Computed values

rhombohedral perovskite BiAlO3; r2SCAN+D3(BJ)-ATM; static dielectric constant κ 50.1 [measured: static permittivity 94.2 (rhombohedral, ceramic, 298 K)]
ordered NbZr0.5Ti0.5N2 (space group P3m1, #156); DFT-r2SCAN; E_f -1.56 eV atom⁻¹
In4GaP3Bi2 (space group Imm2, #44); DFT-r2SCAN (remark: metallic, and in good metals electrons carry most of the heat; the lattice part leaves out scattering by electrons, so may be too high); lowest zone-center optical phonon frequency (negative if imaginary) 14.59 cm^-1; directionally averaged lattice thermal conductivity κL at 300 K 2.853 W/(m K); mean κ_lat of the monoisotopic crystal at T = 300 K 2.859 W/(m K)
elpasolite K2LiAlH6, under an applied pressure of 3 GPa; M06-2X; computed bandgap 6.19 eV
Co2AlGe2 (space group P-3m1, #164), under biaxial strain of +1% in the (0001) plane; DFT-PBEsol; volume 13.4 Å3/atom
Ca4SbTe2Cl (space group I4/mmm, #139); HISS+SOC; computed bandgap 2.11 eV
LiBeAs (space group P6_3/mmc, #194); WC; volume 13.1 Å3/atom [measured: LiBeAs (P4/nmm): volume 14.57 Å³/atom (diffraction)]
Cs2YbCl4 (space group I4/mmm, #139), under biaxial strain of -0.75% in the (001) plane; DFT-PBEsol; elastic strain energy 0.793 meV/atom; avg. in-plane stress (+ = tension) -0.434 GPa
BaB2ZrS3O3 (space group P1, #1); N12; effective mass of electrons 2.54 m_e
ordered Ti3Te0.5Se1.5 (space group Amm2, #38); rVV10 (remark: without LO-TO splitting); maximum zone-center phonon frequency (no LO-TO splitting) 315 cm^-1
LaCoAl5 (space group P4/mmm, #123), under an applied pressure of 3 GPa; MACE-MPA-0 (machine-learned potential); volume 17.8 Å3/atom
Ca2Mn3AgGe4 (space group C222); SevenNet-l3i5 (machine-learned potential); E_f -0.34 eV atom⁻¹
ordered Mg0.5Zn0.5GeO3 (space group C2/c, #15); vdW-DF-cx (remark: doubtful: it includes the strain energy of another functional's geometry); energy of mixing ΔE_mix (reference states: MgGeO3 and ZnGeO3, both in space group C2/c) -1.549 meV/atom
BeMg3TeS3 (space group R3m, #160); GW (G0W0@r2SCAN); computed bandgap 3.46 eV
MgSnSbBi (space group R3m); PET-OMat-S (machine-learned potential); isotropic shear modulus μ (Hill approximation) 7.39 GPa; E_VRH 20.45 GPa; elastic stiffness c11 45.16 GPa; elastic stiffness c12 32.03 GPa; elastic stiffness c13 20.02 GPa; elastic stiffness c33 36.90 GPa
Ruddlesden-Popper Ba2SnO4 (space group I4/mmm), -1% uniaxial strain along [110]; r2SCANh+SOC; computed minimum direct band gap 4.609 eV
CaMnBr5Cl (space group P1, #1); DFT-r2SCAN; net magnetization 0.38 μB/atom
LaScS2 (space group R-3m, #166); PBEsol+SOC; computed bandgap 0.00 eV
LaRh2P2 (space group I4/mmm, #139); WC; mean density of states in a window of roughly ±0.2 eV centred on EF 0.756 states/eV per atom
Hf2CSb (space group P63/mmc); DFT-r2SCAN; lowest zone-center optical phonon frequency (negative if imaginary) 58.86 cm^-1
K6AgAuO2 (space group P-6m2); WC (remark: doubtful: it includes the strain energy of another functional's geometry); E_f -0.59 eV atom⁻¹
Rb2HfCl4Br2 (space group I4/mmm); SevenNet-l3i5 (machine-learned potential); volume 33.5 Å3/atom
Sr4H3F5 (space group P-43m, #215); DFT-r2SCAN; polycrystalline P-wave velocity 5.217 km s⁻¹; polycrystalline transverse sound velocity 2.948 km s⁻¹; θD from elastic constants 384.6 K
Ti5VNiPd (space group Pmm2); DFT-PBEsol (remark: without LO-TO splitting); maximum zone-center phonon frequency (no LO-TO splitting) 321 cm^-1